Computed values

Tm2CoGe2 [C2/m, no. 12] was studied in r2SCAN, where its volume equals 18.8 Å³/atom. PbAcCu2F8 [I-4, no. 82] was studied in r2SCAN+U, where its volume equals 15.6 Å³/atom. NbCo2Zn [Fm-3m, no. 225] was studied in r2SCAN, where its volume equals 13.0 Å³/atom. Within r2SCAN, ScZr2 [P6/mmm] is found to have a volume of 23.0 Å³/atom. Cs6NpO6 [R-3, no. 148] was studied in r2SCAN+U, where its volume equals 25.0 Å³/atom. Within r2SCAN, Pd8BBi2 [C2/m, no. 12] is found to have a volume of 16.7 Å³/atom. LiIrB [Fddd, no. 70] was studied in r2SCAN, where its volume equals 12.2 Å³/atom. In the lab, it shows a volume of 12.21 Å³/atom (diffraction). Ti6WRu5 [Immm] was studied in r2SCAN, where its volume equals 14.6 Å³/atom. Within r2SCAN, La2Ni5Pt5 [Pmmm, no. 47] is found to have a volume of 16.3 Å³/atom. CaCo2Ga5 [Immm, no. 71] was studied in r2SCAN, where its volume equals 16.5 Å³/atom. Within r2SCAN, Sc6ZnAs2 [P-62m, no. 189] is found to have a volume of 20.6 Å³/atom. Within r2SCAN, V16SiC4 [C2/m, no. 12] is found to have a volume of 11.5 Å³/atom.